Compound  Space group  System  Theory  Result  experiment
GaBNP  P3m1  at 1 GPa  rev-vdW-DF2  calculated E_gap 0.00 eV  -
Hg3MgS6Zn2  P3m1  -2.25% strain applied along the [0001] axis  DFT (PBE)  strain averaged over the two transverse directions 0.739 %  -
K2La2Ti3O10  I4/mmm  -  DFT (PBE)  a 3.908 angstrom; lattice parameter c 30.05 angstrom; ρ 4.772 g/cc; average nearest-neighbor distance 2.082 angstrom; d_min(Ti–first shell) 1.760 angstrom; largest Ti–ligand distance in the first coordination shell 1.954 angstrom  a = 3.877, c = 29.824 Å (Ruddlesden-Popper type)
LiIrAl2  Fm-3m  -  DFT (PBEsol)  DOS within ~0.2 eV of E_F 0.388 states/eV per atom; average electron speed at the Fermi level 7.795 10⁵ m/s; ħω_p (directional average) 7.092 eV; bulk resistivity × MFP, directional mean 8.425 10⁻¹⁶ Ω m²  -
S4SnTa  P-6m2  -  rev-vdW-DF2  atomic volume 21.0 Å³ per atom  -
CGe2Si  P-6m2  -  HSE03  calculated E_gap 0.00 eV  -
B1 lead telluride  -  -  PET-OMAD-S (machine-learned potential)  atomic volume 33.4 Å³ per atom  volume 33.36 Å³/atom (120 K, diffraction)
CoS (cobalt(II) sulfide)  P4/nmm  constrained to the FeS lattice  PBE+D3(BJ)  net spin moment 0.19 Bohr magnetons per atom  -
WTeO6  -  sheet  DFT (PBE)  Fermi-level density of states 0.217 states/eV per atom  -
MoP (molybdenum phosphide)  P-6m2  biaxially strained by -2.25% in the (0001) plane  DFT (PBE)  DOS within ~0.2 eV of E_F 0.364 states/eV per atom; average electron speed at the Fermi level 6.577 10⁵ m/s; elastic strain energy 18.34 meV per atom; mean in-plane normal stress in the tension-positive convention -8.948 GPa  -
F12K2Ni3Zr  R-3m  -  PBE+U  net spin moment 0.11 Bohr magnetons per atom  -
AlAsInP  Pmm2  biaxially strained by +2.4% in the (001) plane  GW (G0W0@PBE)  calculated E_gap 1.40 eV  -
Cd3S4Zn  P-43m  -  PET-OMat-S (machine-learned potential)  lowest zone-center optical phonon frequency (negative if imaginary) 56.99 1/cm  -
CoMn  R-3m  -  PET-OMat-S (machine-learned potential)  atomic volume 10.4 Å³ per atom  -
AsIn2Sb  P-4m2  constrained to the In2PSb lattice  r2SCAN meta-GGA  lowest zone-center optical phonon frequency (negative if imaginary) 39.67 1/cm  -
YNi2Ge2  I4/mmm  -  r2SCAN meta-GGA  enthalpy of formation -0.72 eV per atom  -